First-principles data

We ran HSE06+D3 on C2H8FN4O4P (space group Cc, No. 9) (-0.5% strain applied along the [001] axis) and found that its volume is 9.2 Å³/atom. Experimentally, unstrained C2H8FN4O4P (Cc) has a volume of 9.40 Å³/atom (120 K, diffraction).

When N3 Y2 (space group P-3m1, No. 164) is calculated with DFT-PBEsol (remark: without LO-TO splitting), the highest Γ-point phonon frequency is 438 1/cm.